DFT results

InBi (indium monobismuthide) [P2/m, #10], 3 + 3 superlattice | PET-OMat-S (machine-learned potential) | V/N 31.0 Å^3/atom; vs observed: InBi (P4/nmm): volume 29.88 Å³/atom (diffraction)
BaLaLuO2 [P4/mmm], 1 + 1 superlattice | SOGGA | V/N 29.3 Å^3/atom
Al (aluminium) [Cmcm, #63] | DFT-PBEsol | V/N 17.3 Å^3/atom; vs observed: Al (Fm-3m): volume 16.60 Å³/atom (diffraction)
V₃Mo₃RhGa [R-3, #148], 2 + 2 superlattice | DFT-r2SCAN | V/N 14.3 Å^3/atom
Ti₄MnCr [Cmme, #67], 2 + 2 superlattice | DFT-r2SCAN | V/N 15.1 Å^3/atom
Ni₄Si [Cmmm, #65] | DFT-r2SCAN | V/N 11.5 Å^3/atom
Sn [P6/mmm] | r2SCAN-L | V/N 27.7 Å^3/atom; vs observed: Sn (I41/amd): volume 27.05 Å³/atom (diffraction)
Ba₂BiSbO₆ [C2/m, #12], 1 + 1 superlattice | SevenNet-0 (machine-learned potential) | V/N 16.2 Å^3/atom; vs observed: Ba2BiSbO6 (C2/m): volume 15.54 Å³/atom (diffraction)
Ti₂GaZn₃ [R-3m, #166] | DFT-PBEsol | V/N 14.5 Å^3/atom
ordered Al₀.₅In₀.₅Se [Pmmm, #47], 3 + 3 superlattice | MACE-MPA-0 (machine-learned potential) | V/N 24.2 Å^3/atom
CdSSe₂ [C2/m, #12] | SevenNet-0 (machine-learned potential) | V/N 23.9 Å^3/atom
ordered Mg₀.₂₅Cd₀.₂₅Zn₀.₂₅Hg₀.₂₅Se [Pmm2, #25], 1 + 1 superlattice | PET-OMAD-S (machine-learned potential) | V/N 26.3 Å^3/atom
Ti2Sn [P63/mmc] | DFT-PBEsol | V/N 17.7 Å^3/atom; vs observed: volume 17.81 Å³/atom (diffraction)
ordered Hf₀.₅Ti₀.₅V₂MoN₂ [Pmm2, #25], 1 + 1 superlattice | DFT-PBEsol | V/N 11.4 Å^3/atom
NiPt₂Zn [P4/mmm, #123] | PET-OMat-S (machine-learned potential) | V/N 13.9 Å^3/atom
YSeS [Pmmm, #47], 1 + 1 superlattice | revTPSS | V/N 23.9 Å^3/atom
CsKCAs₂ [Cm, #8], 3 + 3 superlattice | DFT-r2SCAN | V/N 36.5 Å^3/atom
Cu4SnGeS2Te4 [Pmn21], 2 + 2 superlattice | DFT-r2SCAN | V/N 24.7 Å^3/atom
VWIr₄ [P2/m, #10], 1 + 1 superlattice | DFT-PBEsol | V/N 14.1 Å^3/atom
Ba₂AgIrS₄ [Amm2, #38], 2 + 2 superlattice | HSE12+SOC | V/N 25.9 Å^3/atom
BaCaSi4 [P6/mmm], 1 + 1 superlattice | DFT-PBEsol | V/N 22.1 Å^3/atom
ordered Zr₂Se₀.₅S₀.₅ [C2/m, #12] | DFT-PBEsol | V/N 20.5 Å^3/atom
La₂CuAuIn₂Ga₄ [Pmm2, #25], 2 + 2 superlattice | DFT-r2SCAN | V/N 21.4 Å^3/atom
TiMo [Pmma, #51], 2 + 2 superlattice | DFT-PBEsol | V/N 15.8 Å^3/atom